* ordered NbS<sub>1.5</sub>Se<sub>0.5</sub>, free-standing 2D crystal, lattice parameters set to Mo<sub>2</sub>S<sub>3</sub>Se values: PBE density of states within about 0.2 eV of the Fermi level 0.810 states/eV per atom
* HfSnP2I2 (Pm): rev-vdW-DF2 density of states within about 0.2 eV of the Fermi level 0.366 states/eV per atom
* In<sub>4</sub>ClSe<sub>2</sub>S (Cm): MACE-MPA-0 (machine-learned potential) lowest optical phonon at the zone centre (negative if imaginary) -59.78 cm⁻¹
* cubic cesium manganese fluoride (Pm-3m, no. 221), at the lattice parameters of CsCdF₃: PET-OMat-S (machine-learned potential) bulk modulus 33 GPa
* Hg11Ga4P4Cl16 (C2/m), +2% uniaxial strain along [001], other dimensions held: PET-OMAD-S (machine-learned potential) energy relative to the unstrained cell 1.838 meV/atom, uniaxial stress, positive in tension 0.931 GPa
* Nb<sub>5</sub>ZrCN<sub>5</sub> (P3m1), +3% [11-20] uniaxial strain: r2SCAN volume 11.2 Å³ per atom
* beta-divanadium nitride: PBEsol density 6.314 g/cm³, mean distance to the nearest neighbour 1.970 Å, lattice constant a 4.847 Å, lattice constant c 4.493 Å, mean distance from the V site to its 3 nearest neighbours 1.971 Å; vs observed: density = 5.99 g/cm³, a = 4.917, c = 4.568 Å (β)
* ReMoS<sub>3</sub>Se (P3m1): PBE+D3(BJ) formation energy -0.63 eV per atom
* SSeI<sub>4</sub> (Cmmm): TPSS computed smallest direct gap 0.876 eV
* GeSi<sub>5</sub> (I-4m2), (110) in-plane biaxial strain of -1.5%, no out-of-plane cell relaxation: Tersoff (force field) (remark: without LO-TO splitting) highest zone-center phonon 548 cm⁻¹
* NiMnCs<sub>2</sub>I<sub>6</sub> (P-3m1), -2.4% [1-100] uniaxial strain: PBE (remark: doubtful) hole mass (harmonic mean over directions) 2.023 m_e
* MoSnSSe<sub>3</sub> (P3m1): PBE (remark: doubtful: it includes the strain energy of another functional's geometry) formation energy -0.24 eV per atom
* ordered In<sub>0.5</sub>Al<sub>0.5</sub>P (Cm): MACE-MPA-0 (machine-learned potential) volume 23.5 Å³ per atom
* Ca2FeF6 (Cmce): PBE+U magnetic moment 0.00 μB per atom
* h-BN (P63/mmc), started as P63/mmc: GFN1-xTB (tight binding) volume 9.2 Å³ per atom; vs observed: volume = 9.04 Å³/atom (diffraction)
* Mo3ReS7Se (P3m1), -1% biaxial strain in the (0001) plane: PBE+D3(BJ) computed band gap 0.00 eV
* FeNiO3 (R-3): PET-OMat-S (machine-learned potential) volume 10.2 Å³ per atom
* HfSnS4 (P-4m2): PET-MAD-S 1.6 (machine-learned potential) (remark: without LO-TO splitting) highest zone-center phonon 394 cm⁻¹
* ordered Ta<sub>0.375</sub>Nb<sub>0.625</sub>N (Imm2): PBE formation energy -1.12 eV per atom
* lutetium scandate (P3m1): PBEsol (remark: doubtful: the cell is unstable against strain in DFT) elastic constant C11 277.9 GPa, elastic constant C12 167.6 GPa, elastic constant C13 117.0 GPa, elastic constant C33 199.6 GPa, elastic constant C44 89.94 GPa
* PtSiCSn (R3m), lattice parameters set to PbSiCSn values: PBE (remark: doubtful) density of states within about 0.2 eV of the Fermi level 0.288 states/eV per atom
* Sn<sub>3</sub>Ge<sub>2</sub>Si (Cm), -3.6% [100] uniaxial strain: r2SCAN lattice constant a 13.72 Å, lattice constant b 4.310 Å, lattice constant c 6.118 Å, density 5.325 g/cm³, mean distance to the nearest neighbour 2.517 Å, shortest distance from Si to its first shell of neighbours 2.369 Å
* Cd<sub>3</sub>F<sub>2</sub>Br<sub>4</sub> (I4/mmm), at 3 gigapascals: PBE volume 28.8 Å³ per atom
* Al<sub>4</sub>La (I4/mmm), lattice parameters set to SrAl<sub>4</sub> values: RPBE (remark: without LO-TO splitting) highest zone-center phonon 343 cm⁻¹
* SnMgCSe (R3m): PBEsol lattice constant a 3.846 Å, lattice constant c 20.23 Å, density 4.499 g/cm³, mean distance to the nearest neighbour 2.249 Å
* ordered CdS<sub>0.5</sub>Se<sub>0.5</sub> (P-4m2), (001) in-plane biaxial strain of -1.2%: mBJ computed smallest direct gap 2.101 eV
* Ga<sub>7</sub>P<sub>5</sub>As<sub>2</sub> (R3m), (10-10) in-plane biaxial strain of -1.5%: revPBE+D3 computed smallest direct gap 1.156 eV
* CdMoCs<sub>2</sub>F<sub>6</sub> (Fm-3m): PBE magnetic moment 0.20 μB per atom
* Zn<sub>2</sub>MgO<sub>3</sub> (P3m1), at 12 gigapascals: GW (G₀W₀@PBE) computed smallest direct gap 2.978 eV; vs observed: Zn2MgO3 (alloy, P63mc): band gap = 3.99 eV (film, optical transmission)
* CoAg3 (P-6m2), -1% biaxial strain in the (0001) plane: MACE-MPA-0 (machine-learned potential) energy relative to the unstrained cell 2.302 meV/atom, mean in-plane stress, positive in tension -2.322 GPa
* Mn<sub>2</sub>RuBa<sub>3</sub>O<sub>9</sub> (R3m): PBE (remark: doubtful: it includes the strain energy of another functional's geometry) formation energy -2.11 eV per atom
* NbTaS<sub>5</sub> (Amm2): vdW-DF-cx formation energy -0.80 eV per atom